{"formula": "(0 0 1) GaBiO3 surface", "sg": "P21/c", "case": "thickness t = 11.3 Å", "xc": "HISS+SOC", "electron affinity [eV]": 2.51}
{"formula": "Ga2SbBi", "sg": "I-42d", "xc": "DFT-r2SCAN", "density of states within about 0.4 eV of the Fermi level [states/eV per atom]": 0.042}
{"formula": "AuSnSb2", "sg": "Cmmm", "case": "(100) surface, 11.8 Å film", "xc": "DFT-PBEsol", "surface energy [J/m²]": 0.33}
{"formula": "(1 0 0) Al2Ni3Co2 surface", "sg": "C2/m", "case": "thickness t = 3.7 Å", "xc": "PET-OMat-S (machine-learned potential)", "surface energy [J/m²]": 2.21}
{"formula": "Mg3Y3PdGa2", "sg": "P31m", "xc": "AM05", "density of states within about 0.4 eV of the Fermi level [states/eV per atom]": 0.737}
{"formula": "wurtzite indium phosphide", "case": "manganese-for-indium substitution, 1/18 substitution", "xc": "DFT-HSE06", "calculated widest gap near the Fermi level [eV]": 1.232, "calculated gap between filled and empty levels [eV]": 0.000, "net spin moment of the cell [μB]": 4, "largest spin moment on one atom [μB]": 4.307, "expt.": "InP (P63mc): band gap 1.42 eV (nanostructure, 300 K, photoluminescence)"}
{"formula": "AgPt4La", "sg": "F-43m", "case": "cadmium-for-silver substitution, 1/4 substitution", "xc": "BLYP", "substitution energy [eV]": -0.60}
{"formula": "PbBiRu", "sg": "Fdd2", "xc": "r2SCAN+rVV10+SOC", "formation energy [eV per atom]": 0.22}